DFT results

Crystal & Symmetry & Case & Theory & Result & measured \\
\hline
monoclinic LiVO3 & C2/c & - & r2SCAN+rVV10 & volume 11.4 Å3/atom & - \\
In2Mg2Se5 & P-3m1 & - & r2SCAN+rVV10 & energy of exfoliation 15.9 meV/Å^2; isolated-layer ionization energy IE (work function if metallic) 5.514 eV; net magnetic moment per unit area of a freestanding monolayer 0 μB per nm²; calculated minimum vertical gap of the isolated monolayer minus its band gap 0.00 eV; calculated band gap shift of the free-standing single layer relative to the bulk 0.33 eV & - \\
Tl2CrO4 & Pnma & - & HSE06 & calculated minimum direct band gap 3.35 eV & - \\
SnZnLi2S4 & Pc & - & r2SCAN & enthalpy of formation -1.05 eV per atom & - \\
InHg2CuSe4 & I-42m & - & HSE06 & calculated band gap E_g 0.22 eV & - \\
(331) Bi3Ba surface & Pm-3m & - & r2SCAN & workfunction 3.07 eV & - \\
Ag4Mg8Sr & I4/mmm & - & r2SCAN & enthalpy of formation -0.16 eV per atom & - \\
Cd2Ca2P3 & C2/m & - & r2SCAN & high-frequency dielectric constant ε_∞ (r2SCAN) 9.89 & - \\
(0001) Y5Ge3 surface & P6_3/mcm & - & r2SCAN+rVV10 & surface energy 1.35 J m-2 & - \\
AuSi7O16 & C2 & - & r2SCAN & volume 14.6 Å3/atom & - \\
CdCN2 & R-3m & - & a hybrid's calculation of manganese's light (HSE06 ΔSCF on r2SCAN+U's structure, scaled to measurement) & emission energy E_em of Mn²⁺ 1.676 eV & - \\
Ba3Hf2O7 & I4/mmm & - & r2SCAN+U, with faces that a learned potential relaxed and DFT didn't & nanoparticle formation energy ΔE_f at a size of 5 nm, using slab models relaxed only with a machine-learned interatomic potential -3.464 eV per atom & - \\
La2Ni2Cd & Cmmm & - & r2SCAN+rVV10 & crystal elongation from the Wulff construction 1.1; flatness of the crystal's equilibrium form 1.081; surface area fraction of the dominant form on the equilibrium crystal shape 30 %; weighted surface energy of the Wulff shape 1.10 J m-2; ΔE_f (5 nm particle) -0.135 eV per atom; sphericity of the equilibrium crystal shape 0.94 & - \\
Cu4Mg8Ca & I4/mmm & - & r2SCAN+rVV10 & ρ_calc 3.37 g/cm^3; energy relative to competing phases 45 meV/atom; cohesive energy of the solid 2.61 eV per atom; total DOS at the Fermi energy 0.41 per eV per atom & - \\
Pd5Sr & P6/mmm & - & PBEsol & ρ_calc 9.49 g/cm^3; energy relative to competing phases -4 meV/atom; total DOS at the Fermi energy 0.88 per eV per atom & density = 9.266 g/cm³ (Cu5Ca type) \\
(121) Rh4Ti surface & I4/m & - & r2SCAN & surface energy 2.19 J m-2 & - \\
Ba3Ge5 & Cmcm & - & LDA & volume 26.8 Å3/atom & - \\
calcite-type FeBO3 & R-3c & - & HSE06 & calculated minimum direct band gap 3.69 eV & - \\
Zr15MnCa16O48 & P-1 & - & r2SCAN0 & calculated band gap E_g 5.11 eV & - \\
Ag3SbS4 & Pmn2_1 & H interstitial defect & r2SCAN, against HSE06's band edges & donor CTL below the CB minimum 0.42 eV; depth of the deepest CTL from the closest band edge 0.42 eV; acceptor energy level E_A measured from the top of the valence band 0.77 eV; formation energy of interstitial H⁺ with the Fermi level at the valence band maximum 0.36 eV & - \\
SnFeLaCaO6 & Pc & - & r2SCAN+U & volume 12.4 Å3/atom & - \\
GaIn2As3 & I-4m2 & - & r2SCAN+rVV10 & calculated band gap E_g 0.25 eV & - \\
(21-31) Al9Fe2Ba surface & P6/mmm & - & r2SCAN & workfunction 3.85 eV & - \\
CaSb2Te4 & R-3m & - & HSE06 & calculated minimum direct band gap 0.87 eV; calculated fundamental gap including spin–orbit effects 0.51 eV & - \\